DFT results

crystal	space group	lab value	functional	result
tetragonal VNbC₂	P4/mmm	-	PBE	theoretical density 6.785 g/cm3; mean NN distance 2.165 Å; unit cell dimension a 3.080 Å; c lattice constant 4.330 Å; mean distance d_avg of the 6 nearest atoms from the V site 2.174 Å
V2GeO	Cmmm	-	PBEsol	theoretical density 6.484 g/cm3; mean NN distance 2.118 Å; unit cell dimension a 5.104 Å; cell length b 7.323 Å; c lattice constant 2.611 Å; mean distance d_avg of the 2 nearest atoms from the V site 1.978 Å
YAlBN3	P3m1	-	rev-vdW-DF2	theoretical density 4.377 g/cm3; mean NN distance 1.846 Å; unit cell dimension a 3.070 Å; c lattice constant 15.68 Å; mean distance d_avg of the 3 nearest atoms from the Y site 2.132 Å
L12 YTl₃	-	a = 4.68 Å (diffraction)	PBEsol	theoretical density 11.39 g/cm3; mean NN distance 3.308 Å; unit cell dimension a 4.678 Å; mean distance d_avg of the 12 nearest atoms from the Tl site 3.308 Å